First-principles data

Q: What does r2SCAN+rVV10 give for SrRbAs (Pnma)?
A: The bulk modulus K is 26 GPa.

Measurements on LaTe (Fm-3m) find a formation enthalpy of -279.2 kJ/mol, or -1.447 eV/atom (298 K, Knudsen effusion mass spectrometry).
Q: What does r2SCAN+rVV10 give for B2 lanthanum monotelluride?
A: The ΔH$_{f}$ is -1.73 eV atom⁻¹.

Task: estimate the r²SCAN result for MgCuLuTe$_{3}$ (R3m).
Answer: volumetric mass density 6.51 g/cc, energy relative to competing phases 83 meV atom⁻¹ and cohesive energy per atom 3.73 eV atom⁻¹

Task: estimate the r²SCAN result for AgLiF$_{3}$ (Pnma).
Answer: volumetric mass density 4.35 g/cc, energy relative to competing phases 66 meV atom⁻¹ and cohesive energy per atom 3.42 eV atom⁻¹

Q: What does r²SCAN give for CmF$_{3}$ (P6$_{3}$/mmc)?
A: The calculated lowest direct bandgap is 5.81 eV.

Task: estimate the r²SCAN result for Ti2TcGa (F-43m).
Answer: cell volume per atom 15.0 Å³/atom

Q: What does r2SCANh give for NiAs-type MnSe (P63/mmc)?
A: The maximum local magnetic moment is 4.44 μB, the magnetization is 0.00 T and the energy of the lowest non-ferromagnetic order relative to the ferromagnetic state is -132 meV per magnetic atom.

Q: What does G0W0 from r2SCAN give for LiGaS$_{2}$ (lithium gallium disulfide) (I$\bar{4}$2d)?
A: The calculated smallest vertical QP gap minus fundamental QP gap (G₀W₀ without e–h interaction) is 0.00 eV.

Q: What does r2SCAN+rVV10 give for AuAgI$_{2}$ (C2/m)?
A: The ΔH$_{f}$ is -0.13 eV atom⁻¹.

Task: estimate the r2SCAN+rVV10 result for NH$_{4}$TiOF$_{3}$ (Pma2).
Answer: cell volume per atom 8.8 Å³/atom

Q: What does r²SCAN give for AlSc$_{2}$ (P6$_{3}$/mmc)?
A: The cell volume per atom is 21.3 Å³/atom.

Q: What does PBEsol ΔSCF give for BeBaO$_{2}$ (Cmce)?
A: The ΔE$_{Stokes}$(Ce³⁺) is 0.55 eV.

Q: What does r²SCAN give for ordered Sr$_{0.5}$Ca$_{0.5}$MgSi (Pmc2$_{1}$)?
A: The volumetric mass density is 2.68 g/cc, the energy relative to competing phases is 14 meV atom⁻¹ and the cohesive energy per atom is 3.25 eV atom⁻¹.

Q: What does GGA-PBE give for Bi$_{3}$Tl$_{5}$Li$_{10}$Sb$_{2}$ (R$\bar{3}$m)?
A: The volumetric mass density is 7.19 g/cc, the energy relative to competing phases is 18 meV atom⁻¹, the cohesive energy per atom is 2.35 eV atom⁻¹ and the DOS at E$_{F}$ is 0.003 per eV per atom.

Task: estimate the r²SCAN result for CsCo4S4I (Cmmm).
Answer: ΔH$_{f}$ -0.62 eV atom⁻¹

Task: estimate the a learned potential, quasi-harmonic to first order, on a structure that the potential relaxed and DFT didn't result for RhPSe (P213).
Answer: MLIP-predicted CLTE at T = 300 K, averaged over the three axes 6.1 ppm/K, mean linear thermal expansion coefficient from 300 to 1000 K predicted by a machine-learning potential 6.7 ppm/K, MLIP-predicted mode-averaged Gruneisen parameter at T = 300 K 1.37, MLIP-predicted isochoric thermal pressure coefficient at 300 K 3.06 MPa/K, linear thermal expansion coefficient along the a axis at 300 K from a machine-learning potential 6.1 ppm/K and coefficient of thermal expansion in the b direction at 300 K calculated with a machine learning interatomic potential 6.1 ppm/K

Q: What does r²SCAN give for ScCaSiB$_{7}$ (Pmc2$_{1}$)?
A: The calculated E$_{gap}$ is 0.00 eV.

Q: What does r2SCAN+rVV10 give for Sn$_{3}$Cs$_{4}$I$_{2}$Br$_{10}$ (Cm)?
A: The volumetric mass density is 4.43 g/cc, the energy relative to competing phases is 22 meV atom⁻¹ and the cohesive energy per atom is 2.98 eV atom⁻¹.

Measurements on SnTl2S3 (C2/m) find a volume of 27.15 Å³/atom (diffraction).
Task: estimate the r²SCAN result for SnTl$_{2}$S$_{3}$ (C2/m).
Answer: cell volume per atom 28.2 Å³/atom

Task: estimate the r²SCAN result for NiSbP (Cc).
Answer: net magnetization 0.00 μB/atom

Q: What does r²SCAN give for Sn$_{2}$Pt$_{2}$Sc (P$\bar{3}$m1)?
A: The net magnetization is 0.00 μB/atom.

Q: What does r²SCAN give for MnCo3B4 (Pmm2)?
A: The ΔH$_{f}$ is -0.28 eV atom⁻¹.

Q: What does r²SCAN give for LiOsO3 (Pnnm)?
A: The cell volume per atom is 9.8 Å³/atom.

Q: What does r2SCAN+U give for CoMg$_{3}$O$_{4}$ (R$\bar{3}$m)?
A: The ΔH$_{f}$ is -2.59 eV atom⁻¹.

When OsFeCa2O6 (P21/c) is measured, the band gap is 1.2 eV.
Q: What does PBEsol+DMFT at 600 K, paramagnetic give for double perovskite OsFeCa$_{2}$O$_{6}$ (double counting: following, kelvin: 600)?
A: The DMFT gap in the paramagnetic phase is 0.0 eV, the largest long-lived local moment along one axis in paramagnetic DMFT is 4.3 μB and the maximum root-mean-square z component of the instantaneous local moment in DMFT is 4.36 μB.

Q: What does r²SCAN give for Au$_{4}$K$_{2}$Rb$_{3}$Cl (R$\bar{3}$m)?
A: The cell volume per atom is 32.3 Å³/atom.

Q: What does HSE give for V$_{2}$BiLaO$_{8}$ (I$\bar{4}$m2)?
A: The calculated lowest direct bandgap is 4.68 eV.

Q: What does r²SCAN give for FeCuBaS$_{3}$ (C222$_{1}$)?
A: The maximum local magnetic moment is 3.31 μB, the magnetization is 0.00 T and the energy of the lowest non-ferromagnetic order relative to the ferromagnetic state is -242 meV per magnetic atom.

When As (R-3m) is measured, the cohesive energy is 69 kcal/mol, or 2.99 eV per atom. When As (grey, R-3m) is measured, the density is 5.73 g/cm³ (293 K).
Task: estimate the GGA-PBE result for As (Cmmm).
Answer: volumetric mass density 5.73 g/cc, energy relative to competing phases 110 meV atom⁻¹, cohesive energy per atom 2.86 eV atom⁻¹ and DOS at E$_{F}$ 0.42 per eV per atom

When BaCu2Se2 (Pnma) is measured, the band gap is 1.63 eV (diffuse reflectance).
Q: What does HSE give for BaCu2Se2 (Pnma)?
A: The calculated lowest direct bandgap is 1.74 eV.

Q: What does HSE give for CsSbTeO6 (Imma)?
A: The calculated E$_{gap}$ is 2.75 eV.

Task: estimate the r2SCAN+U result for V$_{2}$NiTe$_{2}$O$_{10}$ (P$\bar{1}$).
Answer: volumetric mass density 5.35 g/cc and energy relative to competing phases -10 meV atom⁻¹